How well do first-principles methods describe Co2CrGa (Fm-3m)?

Net moment
- calculated, PBEsol: 0.753 μB/atom
- calculated, AM05: 0.755 μB/atom
- calculated, PBE: 0.757 μB/atom
- calculated, LDA: 0.748 μB/atom
- calculated, r2SCAN: 0.775 μB/atom
- experiment: 0.7525 μB (saturation moment per atom)
- experiment: 0.752 μB (saturation moment per atom, spontaneous moment from magnetization)

Volume
- calculated, PBEsol: 11.22 Å³/atom
- calculated, MACE-MPA-0 (machine-learned potential): 11.73 Å³/atom
- calculated, PBE: 11.71 Å³/atom
- calculated, LDA: 10.98 Å³/atom
- calculated, PET-OMat-S (machine-learned potential): 11.71 Å³/atom
- calculated, r2SCAN: 11.41 Å³/atom
- experiment: 12.23 Å³/atom (diffraction)

Lattice constant a
- calculated, r2SCAN: 5.673 Å
- calculated, PBEsol: 5.643 Å
- experiment: 5.805 Å (298 K)
- experiment: 5.765 Å (polycrystal, 295 K, powder X-ray diffraction)